Simulation summary

crystal, space group, functional, remark, result, observed
Mn₂NiZn, "Fm3̄m, no. 225", DFT (r2SCAN), -, calculated energy band gap 0.00 eV, -
In2VTe4, P-3m1, "r²SCAN linear response, Monte Carlo", -, antiferromagnetic ordering temperature T_N from linear-response exchange parameters 61 K, -
K₂ZnTe₂, "Ibam, no. 72", r²SCAN+rVV10, -, crystallographic density Dx 3.81 g cm⁻³; energy relative to the most stable decomposition products -51 meV/atom; atomisation energy per atom 2.74 eV/atom, -
defect chalcopyrite CdGa₂Te₄, -, DFT (r2SCAN), -, crystallographic density Dx 5.50 g cm⁻³; energy relative to the most stable decomposition products -19 meV/atom, density 5.77 g/cm³ (defect chalcopyrite)
Yb2O3, P-3m1, DFT (r2SCAN), -, crystallographic density Dx 10.25 g cm⁻³; energy relative to the most stable decomposition products 68 meV/atom; atomisation energy per atom 5.91 eV/atom, Yb2O3 (Ia-3): density 9.21 g/cm³
HfAuIn, "P6₃/mmc, no. 194", DFT (r2SCAN), -, crystallographic density Dx 13.71 g cm⁻³; energy relative to the most stable decomposition products 147 meV/atom; atomisation energy per atom 4.43 eV/atom; density of states at the Fermi level 0.69 per eV per atom, -
CrVO₃, "R3c, no. 161", DFT-PBE, -, net spin moment 1.00 Bohr magnetons per atom, -
CsAu2As, Fd-3m, HSEsol, -, formation energy per atom -0.28 eV/atom, -
UV₂N₂, "R3̄m, no. 166", DFT (r2SCAN), -, mean atomic volume 11.9 Å^3/atom, -
LiFeO₂, "I4̄2d, no. 122", hybrid DFT (HSE06), -, calculated direct band gap 4.68 eV; crystallographic density Dx 3.58 g cm⁻³, "LiFeO2 (cubic, Fm-3m): density 4.368 g/cm³ (single crystal)"
ScZrSi₂, "Pmmn, no. 59", DFT (r2SCAN), -, crystallographic density Dx 4.48 g cm⁻³; energy relative to the most stable decomposition products 12 meV/atom; atomisation energy per atom 5.68 eV/atom; density of states at the Fermi level 0.44 per eV per atom, -
BaTiS₃, "Cmc2₁, no. 36", r²SCAN+rVV10, -, crystallographic density Dx 4.09 g cm⁻³; energy relative to the most stable decomposition products -26 meV/atom; atomisation energy per atom 5.25 eV/atom, -
Eu₂OsH₆, "P6₃mc, no. 186", DFT (r2SCAN), -, formation energy per atom -0.63 eV/atom, -
PbIF, "P4/nmm, no. 129", vdW-DF-cx, -, crystallographic density Dx 7.53 g cm⁻³, -
3R-CuScO₂, -, hybrid DFT (HSE06), -, calculated energy band gap 3.60 eV, "optical gap 3.88 eV (3-layer polytype, powder, UV-vis absorption spectra)"
Li₂PdF₆, "C2/m, no. 12", r²SCAN+rVV10, -, net spin moment 0.00 Bohr magnetons per atom, -
RbBaGdH₆, "P6̄, no. 174", DFT (r2SCAN), -, mean atomic volume 15.6 Å^3/atom, -
LaCoRu₂B₂, "Cmmm, no. 65", DFT (r2SCAN), -, crystallographic density Dx 9.08 g cm⁻³; energy relative to the most stable decomposition products 99 meV/atom; atomisation energy per atom 6.00 eV/atom; density of states at the Fermi level 0.56 per eV per atom, -
NaBO2, Pa-3, DFT-PBE, -, formation energy per atom -2.07 eV/atom, NaBO2 (R-3c): formation enthalpy -977 kJ/mol (298 K)
high-temperature BaSiO₃, -, r²SCAN+rVV10, -, mean atomic volume 15.8 Å^3/atom, -
P2NBr7, C2, r²SCAN+D4, -, net spin moment 0.00 Bohr magnetons per atom, -
ZnAl₂GeP₄, "P4̄2m, no. 111", r²SCANh, -, formation energy per atom -0.51 eV/atom, -
ZnB₂C₂, "Pnnm, no. 58", hybrid DFT (HSE06), -, calculated direct band gap 1.98 eV, -
Cd₂SeS, "Pmc2₁, no. 26", hybrid DFT (HSE06), -, mean atomic volume 27.2 Å^3/atom, -
Li₂ZrN₂, "P3̄m1, no. 164", DFT (r2SCAN), -, bulk modulus B0 143 GPa, -
Tl₄TeO₅, "P1̄, no. 2", DD-r²SCANH with spin-orbit coupling, -, DD-r2SCANH minimum direct gap minus fundamental gap 0.00 eV, -
NaZnAs, "P6₃/mmc, no. 194", r²SCAN+rVV10, -, calculated energy band gap 1.02 eV, -
WS₂, "Pm, no. 6", DFT-PBE, -, net spin moment 0.00 Bohr magnetons per atom, -
GdPt₄Hg, "F4̄3m, no. 216", DFT (r2SCAN), the magnetic order is undecided, net spin moment 1.16 Bohr magnetons per atom, -
La₂Eu₂C₂Cl₅, "Immm, no. 71", r²SCAN+rVV10, -, mean atomic volume 24.3 Å^3/atom, -
Li₁₃Cr₅O₁₈, "C2, no. 5", r²SCAN+U+rVV10, -, net spin moment 0.00 Bohr magnetons per atom, -
SrCo(TeO₃)₂, "P2₁/c, no. 14", r²SCAN+U, -, calculated direct band gap 3.46 eV, -